When Rb2UBr6 (Fm-3m) ((001) biaxial strain, ε = +1.5%) is calculated with PET-OMat-S (machine-learned potential), the mean atomic volume is 40.0 Å^3/atom.

When C44H34N2O6 (P-1) is calculated with HSE06+D3(BJ), the computed band gap is 1.45 eV.

When BaSr2CaTe4 (P2/m) is calculated with MS-PBEl, the formation energy from the elements is -1.80 eV/atom.

When Fe9Co2Pd (P4/mmm) is calculated with EAM (force field), the frequency of the lowest Γ-point optical mode (negative values denote imaginary frequencies) is 105.3 cm⁻¹.

We ran HSE06 on β-molybdenum disilicide (P6_222) ((10-10) biaxial strain, ε = -0.8%) and found that its cell length c is 6.496 angstrom, its density is 6.473 g/cm³, its mean nearest-neighbour distance is 2.526 angstrom, its d_min(Mo–first shell) is 2.539 angstrom, its distance from Mo to its farthest first-shell neighbor is 2.676 angstrom and its relative change in the (10-10) interplanar spacing is 0.388 %. Experiment gives unstrained MoSi2 (C40, hexagonal, P6222) a density of 6.29 g/cm³ (X-ray). Experiment gives unstrained MoSi2 (β, CrSi2 type, P6222) a = 4.596, c = 6.55 Å.

We ran r²SCAN+D3(BJ) on C5H9NO3S (P1) and found that its mean atomic volume is 9.0 Å^3/atom. Experiment gives it a volume of 9.70 Å³/atom (298 K, diffraction).

We ran HISS on Mg4PdAg2 (R-3m) and found that its computed band gap is 0.00 eV.

We ran PBEsol on InAlP2 (P-4m2) (uniaxial [001] strain of +3%, laterally clamped) and found that its low-frequency dielectric constant is 12.5.

When NiCu6 (C2/m) (+0.75% [010] uniaxial strain) is calculated with HSE12, the density of states N(E) averaged over approximately EF ± 0.2 eV is 0.240 states/eV per atom, the strain energy is 0.130 meV per atom and the uniaxial normal stress (compression negative) is 0.609 GPa.

We ran LDA on TiCoPtZn (F-43m) (on the lattice of TiCoNiZn) and found that its density of states N(E) averaged over approximately EF ± 0.2 eV is 0.801 states/eV per atom, its mean Fermi speed is 2.814 10⁵ m/s and its maximum site-projected spin moment is 0.000 μB.

We ran HSE06 on MoPt3Si5 (P3m1) and found that its mean atomic volume is 16.1 Å^3/atom.

When Sr2Pd4As3 (I-4m2) is calculated with PET-OMat-S (machine-learned potential), the frequency of the lowest Γ-point optical mode (negative values denote imaginary frequencies) is 54.58 cm⁻¹.